Relaxed structures from a DFT study of Ca on Ti's site in SrTiO3 (Pm-3m)

They can include metastable forms and reference structures, such as a clean host or a free molecule. Learned potentials proposed many of the starting structures, and made any amorphous part.

A periodic cell (CaO36Sr12Ti11, charge -2), relaxed in r2SCAN:
60
Lattice="3.9067 7.8133 3.9067 3.9067 3.9067 -7.8133 -3.9067 7.8133 -3.9067" pbc="T T T"
O -0.002 9.885 -9.647
Sr 3.896 7.828 -7.788
O 2.111 9.839 -7.819
Sr -0.033 11.685 -7.826
Sr 3.888 15.671 -7.779
O 1.657 13.518 -7.64
O 3.724 5.648 -6.123
O 0.033 9.625 -6.099
O 3.895 13.526 -6.053
Ti 1.94 5.854 -5.881
O 2.098 7.826 -5.935
Ti -1.948 9.772 -5.861
Ti 1.94 9.779 -5.86
Ti 5.839 9.785 -5.862
Ti 1.944 13.668 -5.861
O 2.091 15.622 -5.938
O 3.885 9.994 -5.754
O 5.705 15.584 -5.782
O -0.036 6.039 -5.708
O 5.634 7.994 -5.682
O 1.789 11.703 -5.704
O -1.649 9.914 -4.081
Sr 0.006 3.905 -3.897
O 2.081 5.966 -3.905
Sr 0.026 7.818 -3.928
Sr 3.875 7.805 -3.887
O 1.818 9.659 -3.908
O 5.995 9.938 -3.89
Sr 3.898 11.722 -3.917
Sr 0.029 11.757 -3.897
O 5.607 13.606 -3.924
O 2.095 13.751 -3.876
Sr 3.893 15.613 -3.926
O 2.119 3.922 -2.106
O 0.022 5.631 -2.059
O -1.728 7.632 -2.128
O 3.94 9.586 -2.111
O 2.17 11.72 -2.065
O 0 13.553 -2.072
Ti -1.938 5.84 -1.951
Ti 1.962 5.848 -1.954
Ca -1.953 9.767 -1.955
Ti 5.839 9.781 -1.958
Ti 1.97 13.658 -1.951
O 1.81 7.8 -1.876
Ti 1.965 9.772 -1.935
O 1.813 15.63 -1.88
O 0.014 2.1 -1.757
O 5.639 11.719 -1.842
O 3.875 6 -1.721
O 0.183 9.974 -1.679
O 1.797 5.784 0.006
Sr 0.004 7.799 -0.027
Sr 3.917 7.823 0.015
O 5.715 9.688 -0.032
O 2.211 9.833 0.019
O 1.819 13.504 -0.018
Sr 0.017 15.585 -0.036
O 2.11 7.855 1.873
Ti 1.952 9.766 1.951

A periodic cell (CaO36Sr12Ti11), relaxed in r2SCAN with forces of up to 0.29 eV/Å left:
60
Lattice="3.9067 7.8133 3.9067 3.9067 3.9067 -7.8133 -3.9067 7.8133 -3.9067" pbc="T T T"
O 0.59 12.055 -9.661
O 1.818 9.804 -7.875
O -1.754 9.912 -7.874
O 2.207 5.964 -7.82
Sr -0.007 7.874 -7.796
Sr 3.964 11.707 -7.694
O 2.264 13.682 -7.615
Sr -0.05 11.684 -7.473
O 3.929 9.794 -6.065
O 3.934 17.378 -6.054
Ti 1.889 5.82 -5.89
Ti -1.992 9.721 -5.863
Ti 5.848 9.726 -5.86
O 0.013 13.639 -5.925
O 2.107 7.762 -5.809
Ti 2.015 9.786 -5.804
O 2.013 11.69 -5.843
O 5.811 11.76 -5.788
Ti 1.993 13.711 -5.815
O 0.047 9.746 -5.714
O 1.914 15.608 -5.718
O 3.981 13.777 -5.594
O 3.855 5.582 -5.527
O -2.211 9.619 -4.093
Sr 0.128 7.798 -3.99
O 1.771 5.801 -3.902
O -1.844 6.16 -3.864
Sr 3.97 7.795 -3.867
O 5.743 9.679 -3.933
O 2.269 9.797 -3.937
Sr 0.004 11.741 -3.91
Sr 3.901 11.726 -3.896
O 1.857 13.516 -3.842
O 0.261 9.716 -2.318
O 1.982 15.623 -2.174
O -1.763 3.947 -2.084
O 5.765 11.715 -2.121
O 3.932 13.73 -2.085
Ti -1.966 5.728 -1.97
O 2.117 7.814 -2.044
Ca -1.808 9.692 -1.963
Ti 1.941 13.68 -1.958
O 1.854 3.944 -1.877
Ti 1.935 5.908 -1.949
Ti 2.028 9.755 -1.922
Ti 5.901 9.793 -1.942
O 0.02 13.669 -1.859
O -0.063 6.17 -1.83
O 3.978 9.752 -1.796
O 2.037 11.75 -1.777
Sr 0.044 3.92 0.005
O 2.06 5.99 -0.026
Sr 3.922 7.784 -0.035
O 1.767 9.689 0.003
Sr 0.011 11.688 -0.018
Sr 3.982 11.669 -0.027
O 3.902 9.705 1.679
O 1.929 4.014 1.815
Ti 1.967 9.72 1.963
Sr 3.826 7.755 3.733

A periodic cell (CaO36Sr12Ti11), relaxed in r2SCAN with forces of up to 0.28 eV/Å left:
60
Lattice="3.9067 7.8133 3.9067 3.9067 3.9067 -7.8133 -3.9067 7.8133 -3.9067" pbc="T T T"
Ca 1.736 13.633 -9.752
O 0.038 9.82 -9.698
O 2.056 9.793 -7.778
Sr 3.886 15.61 -7.821
Sr 0.041 11.568 -7.665
O 1.678 13.574 -7.612
O 3.889 13.566 -5.96
O 3.44 4.846 -5.89
O 2.373 7.815 -5.917
O 0.054 9.548 -5.928
Ti -1.978 9.743 -5.89
Ti 5.766 9.772 -5.89
Ti 5.83 13.685 -5.879
O 2.041 15.65 -5.909
O 2.173 4.052 -5.781
Ti 1.839 6.07 -5.844
O 5.517 7.984 -5.761
Ti 1.981 9.791 -5.841
O 3.888 10.105 -5.764
Ti 1.898 13.622 -5.822
O 5.783 15.603 -5.81
O 0.032 6.03 -5.717
O 1.76 11.702 -5.684
O -1.968 9.847 -4.071
Sr 3.884 15.643 -3.966
O 2.106 6.038 -3.904
Sr -0.049 7.869 -3.851
O 1.924 9.642 -3.903
O 5.972 9.892 -3.899
Sr -0.089 11.691 -3.887
Sr 3.905 11.769 -3.914
O 5.772 13.693 -3.881
O 2.133 13.76 -3.866
Sr 3.892 7.913 -3.774
O 0.061 5.667 -2.082
O 2.116 11.761 -2.058
O -0.013 13.553 -2.072
O 0.004 2.077 -1.983
O 2.139 3.928 -2.04
Ti -1.958 5.858 -1.99
Ti 1.963 5.866 -1.976
O -1.663 7.636 -1.995
Ti 5.907 9.678 -1.976
Ti 1.897 9.804 -1.952
O 4.017 9.87 -2.013
Ti 1.886 13.648 -1.996
O 1.838 15.619 -1.963
O 1.907 7.861 -1.856
O 0.081 9.979 -1.89
O 3.892 6 -1.688
Sr 0.002 3.966 -0.16
Sr 0.006 15.519 -0.221
O 5.851 9.772 -0.053
O 1.792 5.846 0
Sr -0.001 7.83 -0.034
Sr 3.869 7.862 0.011
O 2.027 9.879 -0.016
Sr 3.88 11.7 -0.001
O 1.853 13.579 -0.033
O 2.102 7.878 1.895

A periodic cell (CaO78Sr26Ti25, charge -2), relaxed in r2SCAN:
130
Lattice="11.72 3.9067 0 0 11.72 -3.9067 3.9067 0 11.72" pbc="T T T"
O 2.212 11.535 -2.137
O 7.856 13.474 -2.106
O 3.936 9.515 -2.036
Ti 1.95 9.756 -1.953
Ti 9.766 9.768 -1.957
O 9.914 11.706 -2
Ti 9.741 13.679 -1.964
O 1.808 7.766 -1.864
Ti 5.837 9.77 -1.949
O 7.817 9.879 -1.866
O 5.722 11.697 -1.912
O 11.724 13.8 -1.85
O 2.244 2.11 -0.186
Sr 3.957 3.944 -0.014
Sr 7.812 3.892 -0.022
O 1.845 5.764 -0.005
O 9.509 5.811 -0.008
O 5.969 5.913 -0.005
Sr 3.913 7.812 0.003
Sr 7.811 7.823 0.009
Sr 11.717 7.818 0.011
O 5.77 9.702 -0.008
O 9.859 9.831 0.008
O 2.06 9.863 0.006
Sr 3.909 11.714 -0.011
Sr 7.819 11.71 -0.01
Sr 11.712 11.724 -0.002
O 9.659 13.621 0.006
O 11.535 5.64 1.693
O 11.727 13.578 1.831
O 6.089 3.924 1.876
O 3.903 5.736 1.85
Ti 9.757 5.845 1.937
O 9.907 7.835 1.912
O 2.099 7.861 1.864
O 7.811 9.653 1.866
Ti 1.952 9.763 1.949
O 5.981 11.723 1.858
Ca 1.954 1.953 1.954
Ti 5.871 1.969 1.971
O 9.537 3.89 2.032
Ti 1.953 5.873 1.955
Ti 5.887 5.857 1.962
O 5.714 7.827 2
Ti 5.862 9.764 1.957
Ti 9.789 9.764 1.95
O 3.913 9.911 2.049
O 11.691 10.018 2.036
O 9.607 11.74 2.009
Ti 9.75 13.658 1.969
O 1.698 4.092 2.137
O 7.773 6.06 2.106
O 4.093 2.172 2.216
O 6.12 2 3.916
Sr 7.814 3.923 3.929
Sr 11.668 3.87 3.923
Sr 3.904 3.961 3.945
O 5.722 5.783 3.899
O 9.902 5.909 3.926
O 2.052 6.037 3.941
Sr 3.918 7.827 3.897
Sr 7.826 7.835 3.915
O 9.683 9.722 3.91
O 5.957 9.837 3.89
Sr 3.897 11.718 3.913
Sr 7.794 11.702 3.881
Sr 11.715 11.729 3.924
O 13.57 13.56 3.929
O 9.958 13.721 3.9
Sr 11.7 7.813 3.96
O 1.664 1.794 4.095
O 3.911 1.865 5.686
O 7.804 5.776 5.739
O 5.953 7.806 5.721
O 3.913 9.675 5.748
O 9.861 3.914 5.816
O 13.757 7.831 5.797
O 11.719 9.684 5.78
O 9.86 11.716 5.817
Ti 9.743 13.68 5.849
Ti 5.86 1.946 5.851
O 5.763 3.912 5.913
Ti 13.668 5.84 5.877
Ti 5.874 5.873 5.858
Ti 9.789 5.855 5.875
O 9.674 7.816 5.905
Ti 5.851 9.76 5.864
O 7.816 9.847 5.941
Ti 9.767 9.765 5.861
Ti 13.685 9.772 5.856
O 5.779 11.702 5.922
Ti 13.659 13.661 5.861
O 7.829 2.08 6.032
O 3.901 5.951 5.971
O 13.582 11.727 6.001
O 11.731 13.757 5.982
O 13.581 3.898 6.052
O 11.687 5.964 6.118
O 5.697 1.856 7.761
Sr 3.919 3.909 7.807
Sr 7.813 3.925 7.808
Sr 11.718 3.889 7.821
O 9.576 5.812 7.822
O 5.963 5.971 7.792
Sr 3.896 7.8 7.822
Sr 7.817 7.803 7.798
Sr 11.74 7.831 7.841
O 5.761 9.59 7.779
O 13.579 9.693 7.831
O 9.852 9.809 7.811
Sr 3.91 11.666 7.774
Sr 7.835 11.72 7.76
Sr 11.708 11.697 7.806
O 9.632 13.623 7.796
O 13.813 13.752 7.821
O 13.838 5.959 7.867
O 7.847 1.85 9.511
O 5.953 3.915 9.579
O 11.706 5.732 9.596
O 13.771 3.901 9.711
O 3.902 5.715 9.672
O 9.927 7.792 9.713
Ti 5.865 1.974 9.753
O 9.673 3.899 9.813
Ti 5.861 5.865 9.774
Ti 9.784 5.877 9.753
Ti 13.674 5.864 9.776
O 3.904 2.039 9.943
O 7.807 5.956 9.891
O 13.555 7.809 9.864

A periodic cell (CaO78Sr26Ti25), relaxed in r2SCAN:
130
Lattice="11.72 3.9067 0 0 11.72 -3.9067 3.9067 0 11.72" pbc="T T T"
O 3.986 9.548 -1.997
Ti 9.77 9.707 -1.964
Ti 1.98 9.754 -1.957
Ti 5.86 9.763 -1.958
O 2.295 11.525 -2.038
O 9.858 11.719 -1.995
Ti 9.837 13.551 -1.957
O 7.963 13.779 -2.006
O 1.918 7.758 -1.911
O 7.851 9.842 -1.881
O 5.846 11.731 -1.904
O 11.782 13.704 -1.883
O 1.941 2.02 -0.162
Sr 7.776 7.828 -0.057
Sr 11.75 7.876 -0.136
Sr 3.893 3.877 -0.022
Sr 7.816 3.894 -0.035
O 1.891 5.809 0
O 5.944 5.91 0.011
O 9.734 5.878 0.037
Sr 3.918 7.796 -0.01
O 5.839 9.709 -0.001
O 2.041 9.788 0.033
O 9.87 9.826 0.013
Sr 3.929 11.692 -0.008
Sr 7.825 11.712 -0.013
Sr 11.776 11.711 -0.006
O 9.777 13.636 0.011
O 6.061 3.94 1.896
O 3.9 5.662 1.896
O 2.175 7.833 1.925
O 10.16 7.822 1.914
O 7.863 9.542 1.891
O 6.048 11.699 1.883
O 11.744 13.513 1.935
Ca 1.799 1.888 1.966
Ti 5.842 1.988 1.966
O 4.029 2.161 2.042
O 1.576 4.05 2.047
O 10.016 4.03 2.023
O 11.277 4.834 1.959
Ti 1.898 5.836 1.963
Ti 5.785 5.837 1.951
O 7.845 6.03 2.041
Ti 9.661 6.06 1.96
O 5.712 7.796 1.99
Ti 2.004 9.711 1.978
Ti 5.89 9.739 1.953
Ti 9.796 9.835 1.954
O 3.952 9.917 2.021
O 11.716 10.102 2.025
O 9.563 11.723 2.011
Ti 9.767 13.671 1.974
O 6.009 1.992 3.899
Sr 3.892 3.897 3.94
Sr 7.815 3.89 3.938
O 5.795 5.796 3.897
O 2.03 5.945 3.943
O 9.865 5.984 3.921
Sr 3.925 7.797 3.923
O 9.735 9.694 3.912
O 5.972 9.782 3.888
Sr 3.921 11.703 3.898
Sr 7.808 11.717 3.927
O 13.654 13.575 3.945
O 9.861 13.715 3.913
Sr 7.797 7.839 3.967
Sr 11.739 11.743 3.952
O 1.713 1.858 4.098
Sr 11.772 3.763 4.112
Sr 11.724 7.869 4.052
O 3.924 1.826 5.773
O 9.884 3.9 5.822
O 7.825 5.758 5.778
O 5.962 7.794 5.776
O 3.943 9.68 5.788
O 11.739 9.699 5.832
O 5.824 11.689 5.844
O 9.859 11.712 5.81
Ti 5.88 1.925 5.852
O 7.841 2.094 5.919
O 5.767 3.897 5.879
Ti 5.89 5.835 5.856
Ti 13.678 5.814 5.895
O 3.926 5.94 5.941
Ti 9.8 5.861 5.873
O 13.778 7.819 5.86
Ti 5.89 9.738 5.85
Ti 13.707 9.747 5.87
O 7.843 9.831 5.918
Ti 9.784 9.771 5.873
Ti 13.685 13.628 5.867
Ti 9.774 13.673 5.869
O 11.754 13.732 5.93
O 13.582 3.878 6.023
O 9.702 7.816 5.955
O 13.622 11.717 5.975
O 11.694 5.939 6.065
Sr 3.963 11.589 7.62
O 5.819 1.882 7.752
Sr 3.931 3.887 7.797
Sr 7.829 3.906 7.811
Sr 11.733 3.89 7.85
O 9.65 5.789 7.839
O 5.961 5.914 7.795
Sr 3.955 7.771 7.806
Sr 7.834 7.793 7.818
Sr 11.745 7.808 7.83
O 5.832 9.65 7.784
O 13.629 9.722 7.84
O 9.85 9.835 7.82
Sr 7.843 11.72 7.792
Sr 11.723 11.71 7.821
O 9.766 13.61 7.811
O 13.81 13.733 7.831
O 13.737 5.932 7.868
O 5.949 3.904 9.641
O 7.844 1.873 9.691
Ti 5.869 1.954 9.74
O 13.772 3.895 9.748
O 11.736 5.747 9.72
O 3.924 5.771 9.693
O 9.932 7.791 9.708
O 3.905 2.012 9.756
O 9.721 3.888 9.837
Ti 13.695 5.826 9.766
Ti 5.894 5.864 9.756
Ti 9.783 5.859 9.764
O 13.604 7.816 9.839
O 7.837 5.91 9.869

A periodic cell (CaO36Sr12Ti11, charge -2), relaxed in r2SCAN with forces of up to 0.43 eV/Å left:
60
Lattice="3.9067 7.8133 3.9067 3.9067 3.9067 -7.8133 -3.9067 7.8133 -3.9067" pbc="T T T"
Sr 0.015 11.733 -11.703
Ti 1.968 9.737 -9.751
O 1.938 11.542 -9.77
Ca 1.959 13.678 -9.759
O 1.943 5.874 -7.806
Sr 0.004 7.814 -7.801
O 1.978 9.706 -7.798
Sr 0.006 11.729 -7.811
O 1.976 13.697 -7.619
O -0.036 5.9 -5.856
Ti -1.942 9.777 -5.888
O 0.023 9.8 -5.914
Ti 1.961 9.773 -5.851
O 3.905 9.827 -5.875
O 5.866 11.771 -5.85
O 3.903 17.522 -5.861
Ti 1.925 5.871 -5.846
O 3.731 5.882 -5.817
O 1.911 7.838 -5.83
O 1.941 11.712 -5.825
O -0.009 13.657 -5.819
Ti 1.962 13.678 -5.814
O 3.92 13.67 -5.804
Ti 5.872 13.68 -5.845
O 1.943 15.635 -5.785
O -1.927 9.786 -4.083
O 1.966 2.001 -3.942
Sr 0.011 3.908 -3.902
O 1.887 5.889 -3.883
Sr 0.002 7.824 -3.897
Sr 3.92 7.813 -3.901
O 2.011 9.759 -3.918
O 5.87 9.829 -3.893
Sr 0.003 11.718 -3.893
Sr 3.911 11.732 -3.89
O 1.935 13.637 -3.857
O 1.978 3.932 -1.991
O 2 7.805 -1.972
O 3.954 9.738 -1.961
O 0.192 9.772 -1.956
Ti 5.876 9.773 -1.951
O 2.017 11.727 -1.957
O 1.974 15.634 -2.004
O 0.014 5.809 -1.92
Ti 1.962 5.867 -1.946
Ti 1.996 9.772 -1.944
O 5.813 11.727 -1.937
O 0.014 13.744 -1.934
Ti 1.954 13.681 -1.935
Sr 0.014 3.905 0.014
O 1.95 5.928 -0.004
Sr 0.005 7.826 0.005
Sr 3.921 7.826 0.005
O 1.991 9.76 0.012
Sr 0.003 11.711 0.003
O 1.959 13.621 -0.001
O 3.912 9.778 1.931
O 1.953 11.681 1.949
O 1.975 4.099 1.962
Ti 1.959 5.901 1.959

A periodic cell (CaO36Sr12Ti11, charge -2), relaxed in r2SCAN:
60
Lattice="3.9067 7.8133 3.9067 3.9067 3.9067 -7.8133 -3.9067 7.8133 -3.9067" pbc="T T T"
O 0.007 9.902 -9.711
O 2.047 9.899 -7.818
Sr -0.014 11.69 -7.837
Sr 3.91 15.646 -7.792
O 1.798 13.424 -7.644
O 3.735 5.587 -5.996
O 2.127 7.822 -5.991
O 0.033 9.607 -6.01
O 3.905 13.522 -5.955
O 2.101 15.622 -6.001
Ti 1.946 5.862 -5.869
Ti -1.942 9.771 -5.873
Ti 1.959 9.785 -5.866
Ti 5.847 9.779 -5.857
Ti 1.947 13.668 -5.855
O -0.025 6.058 -5.779
O 3.892 10.02 -5.821
O 5.707 15.589 -5.73
O 5.611 7.994 -5.636
O 1.788 11.702 -5.64
O -1.791 10.015 -4.084
Sr 0.035 7.826 -3.955
Sr -0.002 3.899 -3.897
O 2.005 6.029 -3.905
Sr 3.878 7.8 -3.866
O 1.912 9.598 -3.917
O 5.944 9.99 -3.899
Sr 3.917 11.729 -3.925
Sr 0.019 11.751 -3.892
O 5.721 13.55 -3.923
O 2.031 13.814 -3.874
Sr 3.902 15.619 -3.922
O 1.888 17.44 -3.948
O 2.129 3.927 -2.178
O -1.695 7.635 -2.184
O 2.195 11.733 -2.113
O 0.025 5.612 -2.002
Ti 1.954 5.841 -1.953
Ti -1.935 5.85 -1.964
O 3.942 9.57 -2.044
Ca -1.95 9.768 -1.956
Ti 1.967 9.766 -1.951
Ti 5.846 9.785 -1.964
O 0.005 13.537 -2.019
Ti 1.973 13.655 -1.953
O 0.011 2.106 -1.871
O 3.884 6.022 -1.81
O 1.793 7.806 -1.831
O 0.18 10.04 -1.828
O 5.627 11.708 -1.803
O 1.815 15.633 -1.824
Sr 0.005 3.905 0.001
O 1.869 5.728 -0.003
Sr 0.003 7.814 -0.013
Sr 3.921 7.822 0.005
O 2.102 9.892 0.005
O 1.881 13.455 -0.017
Sr 0.007 15.609 -0.031
O 2.12 7.853 1.813
Ti 1.956 9.765 1.95

A periodic cell (CaO36Sr12Ti11), relaxed in HSE06 with forces of up to 0.11 eV/Å left:
60
Lattice="3.9067 7.8133 3.9067 3.9067 3.9067 -7.8133 -3.9067 7.8133 -3.9067" pbc="T T T"
Ca 1.761 13.635 -9.754
O 0.043 9.8 -9.713
O 2.043 9.785 -7.773
Sr 0.026 11.562 -7.668
O 1.717 13.581 -7.617
O 3.431 4.856 -5.885
Ti 1.833 6.071 -5.854
O 2.349 7.814 -5.904
O 0.061 9.565 -5.913
Ti -1.989 9.736 -5.876
Ti 5.757 9.762 -5.888
O 3.892 13.581 -5.94
Ti 5.824 13.683 -5.876
O 2.03 15.653 -5.899
O 2.206 4.075 -5.788
O 5.535 7.985 -5.767
Ti 1.971 9.797 -5.844
O 3.89 10.085 -5.776
Ti 1.893 13.616 -5.84
O 5.799 15.598 -5.821
O 0.039 6.023 -5.735
O 1.773 11.702 -5.703
O -1.97 9.846 -4.073
Sr 3.877 15.645 -3.962
O 2.082 6.035 -3.899
Sr -0.05 7.867 -3.852
O 1.947 9.661 -3.9
O 5.956 9.887 -3.89
Sr -0.083 11.704 -3.898
Sr 3.899 11.76 -3.922
O 2.108 13.745 -3.864
O 5.782 13.709 -3.881
Sr 3.878 7.916 -3.773
O 0.067 5.685 -2.063
O -0.005 13.562 -2.052
O 0.01 2.067 -1.988
O 2.127 3.934 -2.038
Ti -1.963 5.866 -1.999
Ti 1.959 5.862 -1.985
O -1.684 7.631 -1.994
Ti 5.902 9.661 -1.968
O 4.026 9.87 -1.999
O 2.112 11.761 -2.039
Ti 1.876 13.643 -2.004
O 1.841 15.621 -1.966
O 1.918 7.864 -1.872
Ti 1.892 9.804 -1.947
O 0.095 9.966 -1.902
O 3.896 5.987 -1.716
Sr -0.013 3.984 -0.169
Sr -0.008 15.512 -0.216
O 5.87 9.781 -0.052
O 1.818 5.854 0.007
Sr 0.011 7.819 -0.032
Sr 3.854 7.85 0.008
O 2.016 9.863 -0.01
Sr -0.004 11.71 -0.005
Sr 3.867 11.695 0.013
O 1.873 13.591 -0.032
O 2.092 7.883 1.909

A periodic cell (CaO36Sr12Ti11, charge -2), relaxed in HSE06 with forces of up to 0.11 eV/Å left:
60
Lattice="3.9067 7.8133 3.9067 3.9067 3.9067 -7.8133 -3.9067 7.8133 -3.9067" pbc="T T T"
O -0.002 9.881 -9.653
Sr 3.883 7.839 -7.804
O 2.105 9.834 -7.818
Sr -0.041 11.678 -7.814
Sr 3.905 15.678 -7.772
O 1.672 13.525 -7.628
O 3.713 5.654 -6.108
O 0.036 9.631 -6.087
O 3.896 13.535 -6.042
Ti 1.95 5.851 -5.881
O 2.091 7.825 -5.933
Ti -1.949 9.772 -5.853
Ti 1.94 9.776 -5.86
Ti 5.838 9.774 -5.859
Ti 1.943 13.669 -5.868
O 2.082 15.624 -5.936
O 3.882 9.986 -5.753
O 5.718 15.582 -5.787
O -0.037 6.028 -5.715
O 5.639 8.002 -5.699
O 1.794 11.7 -5.716
O -1.667 9.909 -4.093
Sr 0.006 3.903 -3.898
O 2.079 5.961 -3.901
Sr 0.034 7.806 -3.938
Sr 3.868 7.818 -3.878
O 1.823 9.663 -3.912
O 5.985 9.925 -3.886
Sr 3.898 11.724 -3.916
Sr 0.037 11.763 -3.91
O 5.62 13.608 -3.925
O 2.087 13.747 -3.873
Sr 3.894 15.615 -3.927
O 2.113 3.924 -2.097
O 0.025 5.639 -2.059
O -1.732 7.622 -2.113
O 3.942 9.597 -2.1
O 2.161 11.724 -2.062
O 0.002 13.558 -2.066
Ti 1.961 5.85 -1.954
Ti -1.937 5.852 -1.955
Ca -1.953 9.766 -1.955
Ti 5.835 9.779 -1.952
Ti 1.975 13.66 -1.955
O 1.815 7.8 -1.879
Ti 1.954 9.775 -1.935
O 1.824 15.628 -1.88
O 0.012 2.091 -1.769
O 5.65 11.714 -1.845
O 3.871 5.994 -1.731
O 0.192 9.969 -1.7
O 1.802 5.79 0.004
Sr 0.018 7.789 -0.01
Sr 3.916 7.822 0.018
O 5.724 9.691 -0.034
O 2.195 9.831 0.02
O 1.829 13.516 -0.021
Sr -0.001 15.577 -0.042
O 2.097 7.858 1.88
Ti 1.951 9.766 1.951

A periodic cell (CaO36Sr12Ti11, charge -1, net moment 1 μB), relaxed in HSE06 with forces of up to 0.17 eV/Å left:
60
Lattice="3.9067 7.8133 3.9067 3.9067 3.9067 -7.8133 -3.9067 7.8133 -3.9067" pbc="T T T"
O -0.016 9.854 -9.784
Ca 1.956 13.657 -9.686
Sr 0.019 7.818 -7.82
O 1.962 9.881 -7.823
Sr -0.057 11.618 -7.825
O 1.917 13.082 -7.547
O 2.058 15.602 -6.155
O 2.101 7.828 -5.989
O -0.035 6.07 -5.891
O 0.016 9.627 -5.949
Ti 1.983 9.683 -5.88
O 3.88 9.972 -5.885
O 3.725 5.625 -5.839
Ti 1.946 5.812 -5.831
Ti -1.937 9.744 -5.832
Ti 5.872 9.755 -5.813
O 1.793 11.755 -5.751
O 3.908 13.606 -5.848
Ti 5.871 13.68 -5.821
Ti 1.962 13.777 -5.795
O -2.091 7.819 -5.724
O 5.749 15.592 -5.743
O 5.635 7.989 -5.579
O -1.905 10.011 -4.053
O 1.938 9.718 -3.974
O 1.936 17.399 -3.974
Sr -0.006 3.893 -3.851
O 1.88 6.028 -3.908
Sr -3.895 7.81 -3.909
Sr 0.02 7.821 -3.934
Sr 3.807 7.846 -3.857
O 5.886 10.042 -3.908
Sr 0.005 11.742 -3.888
Sr 3.926 11.728 -3.928
O 5.832 13.536 -3.908
O 1.933 13.827 -3.916
O 2.094 3.932 -2.17
O -1.779 7.626 -2.244
O 2.185 11.756 -2.121
O 3.938 9.587 -2.023
Ti 5.83 9.799 -1.961
O 0.002 13.556 -1.965
O 0.008 2.077 -1.949
O 0.012 5.663 -1.917
Ti 1.962 5.84 -1.941
Ti -1.92 5.871 -1.939
O 3.873 6.051 -1.924
O 1.802 7.838 -1.888
Ti 1.949 9.792 -1.91
O 0.173 10.051 -1.91
Ti 1.99 13.651 -1.916
O 5.627 11.705 -1.79
Sr 0.03 3.897 -0.01
O 1.945 5.729 -0.009
Sr 0.074 7.764 0.029
Sr 3.879 7.839 0.037
O 2.03 9.903 -0.01
Sr 0.089 11.774 0.02
O 1.963 13.449 -0.038
O 2.053 7.861 1.795

A periodic cell (CaO36Sr12Ti11), relaxed in DD-RSH-CAM with forces of up to 0.12 eV/Å left:
60
Lattice="3.9067 7.8133 3.9067 3.9067 3.9067 -7.8133 -3.9067 7.8133 -3.9067" pbc="T T T"
Ca 1.796 13.642 -9.754
O 0.041 9.787 -9.717
O 2.034 9.781 -7.773
Sr 0.024 11.569 -7.674
O 1.731 13.588 -7.613
O 3.411 4.866 -5.883
Ti 1.823 6.069 -5.854
O 2.315 7.815 -5.9
O 0.059 9.586 -5.91
Ti -1.987 9.739 -5.878
Ti 5.763 9.767 -5.884
O 3.895 13.589 -5.931
Ti 5.827 13.684 -5.872
O 2.024 15.651 -5.891
O 2.198 4.081 -5.79
O 5.553 7.994 -5.777
Ti 1.972 9.8 -5.844
O 3.891 10.065 -5.789
Ti 1.897 13.618 -5.84
O 5.804 15.596 -5.829
O 0.031 6.019 -5.746
O 1.788 11.703 -5.715
O -1.969 9.842 -4.083
Sr 3.875 15.644 -3.959
O 2.059 6.035 -3.9
O 1.96 9.675 -3.902
O 5.949 9.88 -3.886
Sr -0.077 11.708 -3.903
Sr 3.893 11.754 -3.929
O 2.089 13.733 -3.864
O 5.777 13.718 -3.882
Sr -0.051 7.868 -3.849
Sr 3.877 7.914 -3.779
O 0.009 2.059 -1.987
O 2.111 3.938 -2.04
O 0.064 5.695 -2.047
Ti -1.961 5.861 -1.996
Ti 1.96 5.867 -1.984
O -1.709 7.623 -1.998
Ti 5.906 9.652 -1.965
O 4.03 9.861 -1.995
O 2.108 11.762 -2.025
O -0.001 13.573 -2.041
Ti 1.881 13.646 -1.998
O 1.845 15.622 -1.967
O 1.928 7.863 -1.88
Ti 1.909 9.805 -1.948
O 0.118 9.953 -1.909
O 3.895 5.974 -1.736
Sr -0.013 3.991 -0.166
Sr -0.008 15.512 -0.206
O 5.874 9.78 -0.054
O 1.832 5.864 0.006
Sr 0.012 7.817 -0.034
Sr 3.851 7.84 0.012
O 2.017 9.852 -0.006
Sr 0.003 11.708 -0.007
Sr 3.863 11.694 0.024
O 1.876 13.593 -0.03
O 2.081 7.882 1.92

A periodic cell (CaO36Sr12Ti11, charge -2), relaxed in DD-RSH-CAM:
60
Lattice="3.9067 7.8133 3.9067 3.9067 3.9067 -7.8133 -3.9067 7.8133 -3.9067" pbc="T T T"
O 0.001 9.863 -9.665
Sr 3.886 7.833 -7.806
O 2.097 9.816 -7.816
Sr -0.033 11.686 -7.814
Sr 3.904 15.668 -7.777
O 1.694 13.537 -7.625
O 3.71 5.665 -6.088
O 0.035 9.645 -6.077
O 3.896 13.549 -6.018
Ti 1.947 5.85 -5.881
O 2.071 7.824 -5.923
Ti -1.946 9.772 -5.855
Ti 1.942 9.775 -5.861
Ti 5.839 9.776 -5.857
Ti 1.941 13.668 -5.865
O 2.073 15.622 -5.923
O 3.883 9.976 -5.764
O 5.729 15.578 -5.791
O -0.041 6.017 -5.723
O 5.653 8.007 -5.716
O 1.807 11.7 -5.718
O -1.69 9.899 -4.096
Sr 0.005 3.903 -3.9
O 2.06 5.958 -3.899
Sr 0.027 7.809 -3.931
Sr 3.876 7.816 -3.884
O 1.844 9.667 -3.913
O 5.98 9.918 -3.889
Sr 3.899 11.724 -3.915
Sr 0.029 11.755 -3.908
O 5.637 13.613 -3.923
O 2.072 13.739 -3.868
Sr 3.895 15.616 -3.923
O 2.1 3.925 -2.094
O -1.746 7.618 -2.098
O 3.946 9.608 -2.092
O 2.15 11.725 -2.052
O -0.001 13.576 -2.055
O 0.024 5.649 -2.049
Ti -1.937 5.85 -1.957
Ti 1.96 5.851 -1.955
Ca -1.954 9.766 -1.954
Ti 5.837 9.776 -1.953
Ti 1.973 13.663 -1.955
O 1.836 7.801 -1.889
Ti 1.957 9.776 -1.935
O 5.662 11.713 -1.855
O 1.833 15.629 -1.892
O 0.012 2.077 -1.794
O 3.872 5.98 -1.739
O 0.195 9.959 -1.722
O 1.81 5.809 0.002
Sr 0.017 7.795 -0.009
Sr 3.915 7.822 0.015
O 5.74 9.699 -0.039
O 2.177 9.826 0.018
O 1.833 13.521 -0.018
Sr -0.001 15.585 -0.038
O 2.085 7.861 1.885
Ti 1.951 9.766 1.951
